With GW (G0W0 from PBEsol), we obtain for cubic perovskite lead titanate a calculated energy band gap of 3.09 eV. Calculations on Cu3Au-type MnPt₃ with DFT (LDA) yield a density of electronic states g(E) within roughly 0.2 eV on either side of the Fermi level of 0.885 states/eV per atom, a ⟨v_F⟩ of 3.652 10⁵ m/s, a near-E_F spin polarization of 35.40 % and a maximum local spin moment of 3.483 Bohr magnetons. In the lab, it shows an ordered moment of 3.64 μB (Cu3Au type, for Mn). Calculations on NbO₄V [Cmmm] with CHGNet 0.3.0 (machine-learned potential) yield an average volume per atom of 11.6 Å^3/atom. Calculations on ordered Mg₀.₅Zn₀.₅Se [R3̄m] (-2% uniaxial strain along [0001]) with DFT-PBE (remark: doubtful: the gap is so narrow that the bands may be inverted) yield a m_e* of 0.22 m0. Calculations on Mo₃ReS₅Se₃ [P3m1] with PBE+D3(BJ) yield a net spin moment of 0.04 Bohr magnetons per atom. Calculations on NaPb [Pm3̄m] with PET-OMat-S (machine-learned potential) yield a second-order elastic constant C11 of 21.44 GPa, a second-order elastic constant C12 of 22.27 GPa and a second-order elastic constant C44 of 19.02 GPa. Calculations on Cs2NaNiF6 [Fm-3m] with DFT-PBE yield a density of electronic states g(E) within roughly 0.2 eV on either side of the Fermi level of 0.506 states/eV per atom, a near-E_F spin polarization of 99.99 % and a maximum local spin moment of 0.796 Bohr magnetons. With DFT-PBEsol, we obtain for PtS [P42/mmc] (+0.75% biaxial strain in the (001) plane) a strain energy per atom of 1.021 meV/atom and a mean in-plane stress σ_∥ (positive = tensile) of 1.186 GPa. With DFT-PBE, we obtain for AgCoCs₂F₆ [Fm3̄m] (remark: doubtful: the average over energy may be far from the value at the Fermi level itself, and can even change the other way) a density of electronic states g(E) within roughly 0.2 eV on either side of the Fermi level of 0.975 states/eV per atom. With TPSS, we obtain for AuIn₂SbSn₂ [R3m] (-1.2% biaxial strain in the (0001) plane) a density of electronic states g(E) within roughly 0.2 eV on either side of the Fermi level of 0.404 states/eV per atom. Calculations on silica [P6₄22] (+1.6% biaxial strain in the (0001) plane) with non-SCC DFTB (tight binding) (remark: without LO-TO splitting) yield a highest optical phonon frequency at Γ of 1196 cm-1. Experiment gives unstrained SiO2 (P42/mnm) a highest zone-centre phonon of 966.2 cm⁻¹ (Raman). With DFT-PBE, we obtain for Zr3S4 [Cmmm] (+1.5% biaxial strain in the (100) plane) a density of electronic states g(E) within roughly 0.2 eV on either side of the Fermi level of 0.503 states/eV per atom and a mean in-plane stress σ_∥ (positive = tensile) of 2.323 GPa. With EAM (force field), we obtain for CoCu5 [P4/mmm] a second-order elastic constant C44 of 78.87 GPa, a ν_H of 0.328, a polycrystalline P-wave velocity of 4.766 km/s, a polycrystalline shear wave velocity of 2.413 km/s and a Debye characteristic temperature from elastic data of 354.7 K. Calculations on rock-salt strontium telluride with DFT-PBEsol yield an average volume per atom of 36.0 Å^3/atom. With DFT-PBEsol, we obtain for As₂Ga₃Sb [I4̄m2] (on the lattice of Al3As2Sb) a mean nearest-neighbour distance of 2.511 Å and a ⟨d⟩ from the Ga site to its 4 NNs of 2.530 Å. With GFN1-xTB (tight binding), we obtain for Zr2SnPtS8 [C2/m] an average volume per atom of 20.2 Å^3/atom. Calculations on NaThCuS3 [Cmcm] with DFT-PBEsol yield a formation enthalpy of -1.42 eV atom⁻¹. Calculations on LaNbO₇Ti₂ [Cmcm] with DFT-PBE yield an average volume per atom of 12.6 Å^3/atom. With DFT-r2SCAN, we obtain for Ag₃CoNa₃O₄ [P6₃mc] a net spin moment of 0.00 Bohr magnetons per atom. With SevenNet-l3i5 (machine-learned potential), we obtain for AuCu₅Sn₆ [C2/m] a formation enthalpy of -0.04 eV atom⁻¹. Calculations on FeNiBAs [Pm] (at 6 GPa) with DFT-PBE (remark: doubtful: the cell isn't fully relaxed) yield a density of electronic states g(E) within roughly 0.2 eV on either side of the Fermi level of 0.586 states/eV per atom, a near-E_F spin polarization of -41.27 % and a maximum local spin moment of 1.598 Bohr magnetons. With DFT-PBEsol, we obtain for Co₆Fe₂NiSi₃ [I4/mmm] (+1% uniaxial strain along [100]) a density of electronic states g(E) within roughly 0.4 eV on either side of the Fermi level of 0.904 states/eV per atom, a near-E_F spin polarization of -45.48 %, a maximum local spin moment of 2.700 Bohr magnetons, a strain energy per atom of 0.599 meV/atom and a stress along the uniaxial loading direction (positive for tension) of 2.163 GPa. With RPBE, we obtain for ordered Cd₀.₅Zn₀.₅Te [R3̄m] a density of electronic states g(E) within roughly 0.2 eV on either side of the Fermi level of 0.459 states/eV per atom and a ⟨v_F⟩ of 5.223 10⁵ m/s. With DFT-r2SCAN, we obtain for AsCuH₂O₄ [Pna2₁] (-1.5% uniaxial strain along [010]) a calculated energy band gap of 0.38 eV.